## RuCuAl2 (space group P4/mmm, No. 123)
r²SCAN results
remark: doubtful: it includes the strain energy of another functional's geometry
formation energy per atom: -0.56 eV atom⁻¹

## BiFe2SbO6 (space group Cm)
vdW-DF results
formation energy per atom: -1.41 eV atom⁻¹

## ScSbSe2Te (space group R3m)
vdW-DF-cx results
remark: doubtful: it includes the strain energy of another functional's geometry
formation energy per atom: -0.86 eV atom⁻¹

## Zr4Cr3N7 (space group C2/m, No. 12)
SevenNet-l3i5 (machine-learned potential) results
formation energy per atom: -1.06 eV atom⁻¹

## InGaAlP3 (space group P3m1)
LDA results
remark: doubtful: it includes the strain energy of another functional's geometry
formation energy per atom: -0.37 eV atom⁻¹

## lanthanum chromite (LaCrO3) (space group P63/mmc, No. 194)
PBE results
formation energy per atom: -2.54 eV atom⁻¹
measured: LaCrO3 (Pnma): formation enthalpy -1536 kJ/mol (298.15 K, from solid-state cell emf measured at 875-1175 K)

## GeZn6O7 (space group C2/m)
r²SCAN results
remark: doubtful: it includes the strain energy of another functional's geometry
formation energy per atom: -1.35 eV atom⁻¹

## WMoN2 (space group P63/mmc, No. 194)
PBE results
formation energy per atom: -0.25 eV atom⁻¹

## AlB2P2As (space group P3m1, No. 156)
PBEsol results
formation energy per atom: -0.14 eV atom⁻¹

## ScFeO3 (space group R3c, No. 161)
WC results
remark: doubtful: it includes the strain energy of another functional's geometry
formation energy per atom: -2.36 eV atom⁻¹

## Ge5SnN8 (space group R-3m, No. 166)
PBE results
remark: doubtful: it includes the strain energy of another functional's geometry
formation energy per atom: 0.21 eV atom⁻¹

## Mg2ZnO3 (space group P3m1), P3m1 order with 17% unlike pairs
BLYP results
remark: doubtful: it includes the strain energy of another functional's geometry
formation energy per atom: -2.44 eV atom⁻¹

## Sc2InN3 (space group C2/m, No. 12), C2/m order with 44% unlike pairs
PET-OMat-S+D3(BJ) (machine-learned potential) results
formation energy per atom: -1.35 eV atom⁻¹

## WRuP2I2 (space group P-6m2, No. 187)
PET-OMat-S (machine-learned potential) results
remark: doubtful: it includes the strain energy of another functional's geometry
formation energy per atom: 0.34 eV atom⁻¹

## Zr3Al (space group P63/mmc, No. 194)
PBEsol results
formation energy per atom: -0.30 eV atom⁻¹

## Ca2YInTe5 (space group P21)
PET-OMAD-S (machine-learned potential) results
formation energy per atom: -1.16 eV atom⁻¹

## HfTiS4 (space group P-4m2, No. 115)
vdW-DF results
formation energy per atom: -1.44 eV atom⁻¹

## HfGeSi2O8 (space group Pmmm, No. 47)
r²SCAN results
formation energy per atom: -2.70 eV atom⁻¹

## La2CoFeO6 (space group P4/mmm)
PBE results
formation energy per atom: -2.31 eV atom⁻¹

## Ca3LaTaAl3O12 (space group Amm2, No. 38)
PW91 results
remark: doubtful: it includes the strain energy of another functional's geometry
formation energy per atom: -3.00 eV atom⁻¹

## TiMoN2 (space group P63/mmc, No. 194)
PBE results
remark: doubtful: it includes the strain energy of another functional's geometry
formation energy per atom: -0.97 eV atom⁻¹

## Al2InGaO6 (space group P-6m2, No. 187)
PBE results
remark: doubtful: it includes the strain energy of another functional's geometry
formation energy per atom: -1.95 eV atom⁻¹

## InB2AlN4 (space group P-4m2)
LDA results
formation energy per atom: -0.83 eV atom⁻¹

## Sr2CaMoO6 (space group Fm-3m)
PBE results
formation energy per atom: -2.63 eV atom⁻¹

## HgLi3 (space group I4/mmm, No. 139)
r²SCAN results
formation energy per atom: -0.30 eV atom⁻¹

## Li2PdIn (space group F-43m, No. 216)
r²SCAN results
formation energy per atom: -0.53 eV atom⁻¹

## cubic potassium tantalate
rSCAN results
formation energy per atom: -2.96 eV atom⁻¹
measured: formation enthalpy -1408 kJ/mol (perovskite, powder, calorimetry)

## ThMn2Si2 (space group I4/mmm, No. 139)
PET-OMat-S (machine-learned potential) results
remark: not the ground state
formation energy per atom: -0.64 eV atom⁻¹

## Zn2SnGeO6 (space group R3)
PBEsol results
formation energy per atom: -1.62 eV atom⁻¹

## MoWS4 (space group P-6m2, No. 187)
rev-vdW-DF2 results
formation energy per atom: -1.00 eV atom⁻¹

## TaReTe4 (space group P-6m2, No. 187)
PET-OMat-S (machine-learned potential) results
remark: doubtful: it includes the strain energy of another functional's geometry
formation energy per atom: -0.09 eV atom⁻¹

## VWS2Se2 (space group P-6m2, No. 187)
PBE+D3(BJ) results
formation energy per atom: -0.77 eV atom⁻¹